Calculations on the (1 0 0) surface plane of Y₃GeC [No. 63] (5.5 Å film) with GGA-PBEsol yield a near-Fermi-level density of states (DOS, window half-width ≈ 0.4 eV) of 0.797 states/eV per atom.
Calculations on the (101) surface of WPd5Cu4 [P4/mmm] (11.0 Å film) with WC yield a near-Fermi-level density of states (DOS, window half-width ≈ 0.2 eV) of 0.652 states/eV per atom.
Calculations on the (0 1 0) surface plane of TaV₅C₆ [No. 12] (13.3 Å film) with r²SCAN yield a near-Fermi-level density of states (DOS, window half-width ≈ 0.2 eV) of 0.512 states/eV per atom.
Calculations on Nb_Bi (site 2 of 2) in GeBi₄Te₇ [No. 164] (1 in 12) with GGA-PBEsol yield a total spin moment ms of the cell of 2 μB and a largest atomic spin magnetic moment of 1.978 μB.
Calculations on the (001) surface of CuMnBiSe3 [P21/m] (16.5 Å film) with HISS (remark: not the ground state) yield a calculated electronic band gap of 0.99 eV.
Calculations on the (0 0 1) surface plane of MnAlSi [No. 129] (5.7 Å film) with GGA-PBEsol (remark: doubtful) yield a magnetization M of 0.58 μB per atom.
With r²SCAN, we obtain for YPt₄Ga₂Al [No. 166] a near-Fermi-level density of states (DOS, window half-width ≈ 0.4 eV) of 0.256 states/eV per atom.
Calculations on HfTi₂C₂N [No. 156] with PET-OMat-S (machine-learned potential) yield an atomic volume of 10.8 Å3/atom.
With HSE06, we obtain for a (010)-oriented film of Hg₃ZnS₄ (about 8 Å thick (on the ordered crystal's own axes), with Se for the outermost S) a calculated electronic band gap of 1.80 eV.
With r2SCAN+SOC, we obtain for RuCu₄Al₂ [No. 107] a calculated electronic band gap of 0.00 eV.
With HSE06, we obtain for v_Si× (site 12 of 13) in Sn₃Si₁₃ [No. 8] (48-atom cell) a calculated highest occupied to lowest unoccupied eigenvalue gap of 0.000 eV.
With r²SCAN, we obtain for UPtSn [No. 189] a magnetization M of 0.98 μB per atom.
With MACE-MPA-0 (machine-learned potential), we obtain for Mn_Ta in TaPtZn₂ [No. 99] (1 in 8) a substitution energy E_sub of 0.50 eV.
With TPSS, we obtain for In_Cu in copper(I) tetracyanoborate (CuBC₄N₄) [No. 215] (1 in 4) (remark: doubtful: it includes the strain energy of another functional's geometry) a substitution energy E_sub of 4.63 eV.
With HSE06, we obtain for Rh₂NiIn₃ [No. 164] a near-Fermi-level density of states (DOS, window half-width ≈ 0.4 eV) of 0.405 states/eV per atom.
With HSE06, we obtain for the (0001) surface plane of beryllium monoxide (BeO) [No. 176] (6.9 Å film) a calculated direct band gap of 7.513 eV. When bulk BeO (wurtzite, P63mc) is measured, the band gap is 10.6 eV.